Computed values

| compound | space group | measured | method | theoretical band gap [eV] |
|---|---|---|---|---|
| CaYAlO$_{4}$ | No. 63 | - | DFT-r2SCAN | 3.9 |
| KTl$_{2}$PdCl$_{5}$ | No. 123 | - | r²SCAN+rVV10 | 1.0 |
| LiLu$_{5}$Ti$_{2}$O$_{12}$ | No. 2 | - | r²SCANh | 4.7 |
| LiAuF$_{4}$ | No. 112 | - | DFT-HSE06 | 3.9 |
| Rb$_{2}$ZnPdF$_{6}$ | No. 87 | - | DFT-HSE06 | 3.2 |
| chalcopyrite TlCuTe$_{2}$ | - | TlCuTe2 (phase not stated): band gap 0.9 eV | DFT-HSE06 | 0.0 |
| KLaIrH$_{5}$ | No. 129 | - | DFT-HSE06 | 0.7 |
| Rb$_{2}$MnCl$_{5}$ | No. 36 | - | r²SCAN+U+rVV10 | 0.6 |
| α-BaZn$_{2}$As$_{2}$ | - | BaZn2As2 (tetragonal ThCr2Si2-type (beta), I4/mmm): band gap 0.23 eV (ceramic, four-probe dc conductivity) | DFT-HSE06 | 0.8 |
| La$_{2}$MgHfO$_{6}$ | No. 225 | - | DFT-PBE | 3.0 |
| TlBa$_{2}$La$_{2}$Cu$_{2}$O$_{9}$ | No. 139 | - | DFT-r2SCAN | 0.0 |
| CsCuI$_{2}$ | No. 15 | - | r²SCAN+rVV10 | 2.8 |